Computed values

At the SevenNet-0 (machine-learned potential) level, Cr2WMoN4 (Pmm2) (+0.75% biaxial strain in the (001) plane) shows an energy relative to the unstrained cell of 2.076 meV/atom and a mean in-plane stress, positive in tension of 4.725 GPa.
According to EAM (force field), AuAl$_2$ (I4/mcm) (under biaxial strain of +1.5% in the (110) plane) has a volume of 18.8 Å³ per atom. Experimentally, unstrained AuAl2 (Fm-3m) has a volume of 18.00 Å³/atom (diffraction).
At the DFT (PBE) level, NbNaS$_3$ (R3c) shows a formation energy of -0.90 eV per atom.
At the DFT (PBEsol) level, Si$_5$C (I-4m2) (+2% axial strain along [001] at fixed cross-section) shows a density of states within about 0.2 eV of the Fermi level of 0.072 states/eV per atom.
At the HSE06@PBE level, SnSiC2 (P-4m2) (-0.5% biaxial strain in the (100) plane) shows a calculated band gap of 1.88 eV.
According to DFT-LDA, TaW2MoS8 (P-6m2) (-0.5% biaxial strain in the (0001) plane) has a density of states within about 0.4 eV of the Fermi level of 0.176 states/eV per atom.
At the DFT-LDA level, Cu$_2$Au (P-3m1) (-3% strain applied along the [0001] axis) shows a lowest optical phonon at the zone centre (negative if imaginary) of 88.68 cm⁻¹.
At the PBE+U level, VMnRbO$_4$ (R-3) shows a volume of 17.5 Å³ per atom.
At the r2SCAN meta-GGA level, Y$_3$Si$_6$N$_{11}$ (P4bm) (P = 12 GPa) shows a lattice constant a of 9.669 Å, a lattice constant c of 4.721 Å, a density of 4.434 g/cm³, a mean distance to the nearest neighbour of 1.790 Å, a shortest distance from Y to its first shell of neighbours of 2.334 Å and a longest distance from Y to its first shell of neighbours of 2.474 Å.
At the DFT (PBEsol) level, VWN$_2$ (P4/mmm) (lattice parameters set to ZrVN$_2$ values) shows a mean distance to the nearest neighbour of 2.178 Å and a mean distance from the W site to its 6 nearest neighbours of 2.181 Å.
According to optB88-vdW, ordered In$_{0.5}$Al$_{0.5}$P (P3m1) (lattice parameters set to InGaP$_2$ values) has a hole mass (harmonic mean over directions) of 0.277 m_e.
According to HSEsol, ordered Sn$_{0.2}$Si$_{0.3}$Ge$_{0.5}$ (R3m) has a calculated smallest direct gap of 0.227 eV.
At the DFT (PBEsol) level, ordered Hf$_{0.5}$Zr$_{0.25}$Ti$_{0.25}$O$_2$ (Cm) (+3% strain applied along the [001] axis) shows a hole mass (harmonic mean over directions) of 2.574 m_e, an energy relative to the unstrained cell of 9.015 meV/atom and a uniaxial stress, positive in tension of 7.419 GPa.
At the DFT (PBEsol) level, WVGe$_2$Si$_2$ (P4/mmm) (under biaxial strain of +2% in the (001) plane) shows a volume of 14.2 Å³ per atom.
At the SevenNet-0 (machine-learned potential) level, ordered MnHf$_{0.5}$Ti$_{0.5}$O$_3$ (R3) shows a bulk modulus of 142 GPa.
At the DFT (PBE) level, LaYCuO4 (Aem2) (-1.2% biaxial strain in the (010) plane) shows a lattice constant a of 5.542 Å, a lattice constant b of 5.308 Å, a lattice constant c of 12.50 Å, a density of 6.418 g/cm³, a mean distance to the nearest neighbour of 2.088 Å and a shortest distance from La to its first shell of neighbours of 2.229 Å.